DFT results

DFT (r2SCAN) run on Sc-Mn-Pb compound Sc3MnPb2 [No. 164] finished: mean density of states in a window of roughly ±0.4 eV centred on E_F = 0.665 states/eV per atom, spin polarisation near the Fermi level = -55.03 %, Voigt–Reuss–Hill shear modulus = 21.27 GPa, isotropic Young's modulus in the Voigt–Reuss–Hill (VRH) scheme = 57.88 GPa, highest Gamma-point phonon wavenumber of the calculated cell = 208.1 cm⁻¹, max. atomic spin moment m_s = 4.141 μ_B
PBEsol+U run on PbP2O6 [No. 12] finished: volume = 14.4 Å3/atom; vs measured: PbP2O6 (P21/c): volume 13.91 Å³/atom (diffraction)